Benchmark for L12 LaTl3 (Pm-3m)

### Formation energy
| source | value | notes |
|---|---|---|
| experiment | -181 kJ/mol, or -0.468 eV/atom | formation enthalpy, AuCu3 type, 298 K, calorimetry |
| the RPA on formation and cohesion (on PBEsol's orbitals) | -0.39 eV/atom | calculated |
| SevenNet-0 (machine-learned potential) | -0.366 eV/atom | calculated |
| DFT-PBE | -0.344 eV/atom | calculated |
| DFT (LDA) | -0.446 eV/atom | calculated |
| PET-OMAD-S (machine-learned potential) | -0.338 eV/atom | calculated |
| PET-OMat-S (machine-learned potential) | -0.382 eV/atom | calculated |
| DFT (r2SCAN) | -0.429 eV/atom | calculated |
| WC | -0.418 eV/atom | calculated |
| DFT-PBEsol | -0.403 eV/atom | calculated |

### Band gap
| source | value | notes |
|---|---|---|
| experiment | 0 eV | AuCu3 type, a metal, no gap |
| DFT-PBE | 0.00 eV | calculated |
| DFT (LDA) | 0.00 eV | calculated |
| WC | 0.00 eV | calculated |
| LDA+SOC | 0.00 eV | calculated |
| PW91 | 0.00 eV | calculated |
| DFT-PBEsol | 0.00 eV | calculated |
| r2SCAN+rVV10 | 0.00 eV | calculated |
| SCAN | 0.00 eV | calculated |
| DFT (r2SCAN) | 0.00 eV | calculated |
| PBE+D3 | 0.00 eV | calculated |

### Lattice constant a
| source | value | notes |
|---|---|---|
| experiment | 4.799 Å | experimental value quoted from Havinga et al. 1970 |
| experiment | 4.806 Å | experimental value quoted from Gambino et al. 1968 |
| experiment | 4.803 Å | L1_2 |
| DFT-PBEsol | 4.792 Å | calculated |
| DFT-PBE | 4.9 Å | calculated |
| DFT (r2SCAN) | 4.864 Å | calculated |